Computed values

HSE06+D3 predicts that a two-dimensional structure of CuC4NH3I (P-1) (2-layer) has a calculated lowest direct bandgap of 1.895 eV. In the lab, bulk CuC4NH3I (P-1) shows an optical gap of 2.28 eV (powder, diffuse reflectance).

HSE gives a Na3Ca2TaO6(001) slab (Fddd) (film thickness 14.6 Å) a calculated lowest direct bandgap of 3.797 eV.

HSE predicts that a Cs2AgRhF6(110) slab (Fm-3m) (film thickness 6.2 Å) has a calculated lowest direct bandgap of 3.155 eV.

rVV10 predicts that a two-dimensional structure of MgSb2F8 (C2/m) (1L) has a calculated lowest direct bandgap of 5.216 eV.

r²SCAN gives anatase TiO2 a calculated lowest direct bandgap of 2.865 eV. Measurements on it find a smallest direct gap of 3.98 eV (anatase, experiment quoted from earlier work).

HSE12 gives a CsAu2P(110) slab (Cmcm) (film thickness 8.7 Å) a calculated lowest direct bandgap of 1.659 eV.

HSE06+D3 gives a sheet of Sb6S4Te5 (C2/m) (2 layers) a calculated lowest direct bandgap of 0.926 eV.

MS-PBEl predicts that SiGe (C2) has a calculated lowest direct bandgap of 1.488 eV.

r2SCAN+rVV10 predicts that a sheet of SnGeIn4Te8 (C2/m) (2 layers) has a calculated lowest direct bandgap of 0.369 eV.

HISS+SOC predicts that a BaAgSbSe3(110) slab (P2_1/m) (film thickness 11.3 Å) has a calculated lowest direct bandgap of 1.809 eV.

DFT-LDA gives the (11-20) surface of CaHfO3 (R-3) (8.3 Å film) a calculated lowest direct bandgap of 3.784 eV.

r2SCAN+rVV10 gives a BaO4(100) slab (C2/c) (film thickness 4.9 Å) (remark: doubtful: the gap is so narrow that the bands may be crossed or inverted) a calculated lowest direct bandgap of 0.114 eV.

evGW0@r2SCAN gives a Li3As(0001) slab (P6_3/mmc) (film thickness 7.8 Å) a calculated lowest direct bandgap of 2.674 eV.

r2SCAN+D3(BJ)-ATM predicts that the (10-11) surface of Ce2N2Se (P-3m1) (6.1 Å film) has a calculated lowest direct bandgap of 1.054 eV.

HISS gives a two-dimensional structure of Zr3TiSe8 (R-3m) (2-layer) a calculated lowest direct bandgap of 1.036 eV.

HSEsol gives Li2ZrO3 (Cmmm) a calculated lowest direct bandgap of 5.747 eV. In the lab, Li2ZrO3 (C2/c) shows a smallest direct gap of 5.5 eV (powder, UV-vis diffuse reflectance).

rVV10 predicts that a two-dimensional structure of HfZr3S8 (R-3m) (1L) has a calculated lowest direct bandgap of 1.175 eV.

GGA-PBEsol gives a CuGa2AsTe2(100) slab (I-4m2) (film thickness 4.2 Å) a calculated lowest direct bandgap of 0.266 eV.

HSEsol gives a (001) film of Rb2HgGeSe4 (about 14 Å thick (on the ordered crystal's own axes), with Te for the outermost Se) (remark: doubtful: the cells may differ in a second way, such as a distortion that only some of them made, so their differences needn't come from the stated change) a calculated lowest direct bandgap of 1.394 eV.

HSE gives HgZnTe2 (Pmn2_1) a calculated lowest direct bandgap of 0.858 eV.

MS-PBEl gives a two-dimensional structure of Mo2SeTe3 (P2/m) (2-layer) a calculated lowest direct bandgap of 1.097 eV.

HISS gives a BaCuSbSe3(010) slab (P2_1/m) (film thickness 6.2 Å) a calculated lowest direct bandgap of 1.586 eV.

HSE12 gives Zn2SiO4 (I-42m) a calculated lowest direct bandgap of 5.665 eV. Experimentally, Zn2SiO4 (willemite, R-3) has a band gap of 5.4 eV.

HSE gives a HgZn3S3Te(11-20) slab (P3m1) (film thickness 8.0 Å) a calculated lowest direct bandgap of 2.234 eV.

HSE12 predicts that a K2UO4(001) slab (I4/mmm) (film thickness 6.6 Å) has a calculated lowest direct bandgap of 4.588 eV.

r2SCAN+rVV10 gives a two-dimensional structure of dehydroxylated pyrophyllite (Al2Si4O11) (P-1) (2-layer) a calculated lowest direct bandgap of 4.950 eV.

HSE predicts that CdSiN2 (Pna2_1) has a calculated lowest direct bandgap of 3.378 eV.

HISS predicts that the (010) surface of MgCoAs (Pnma) (7.9 Å film) (remark: doubtful) has a calculated lowest direct bandgap of 0.403 eV.

HSE03 predicts that a Cs2ThI6(111) slab (Fm-3m) (film thickness 6.9 Å) has a calculated lowest direct bandgap of 4.059 eV.

HSE gives a HgZnS2(010) slab (Pmc2_1) (film thickness 20.7 Å) a calculated lowest direct bandgap of 1.829 eV.

HSE gives a GaAlN2(100) slab (Pna2_1) (film thickness 8.2 Å) a calculated lowest direct bandgap of 3.448 eV.

GGA-PBEsol gives a Sn2HgS3(100) slab (I4/mmm) (film thickness 7.9 Å) a calculated lowest direct bandgap of 1.002 eV.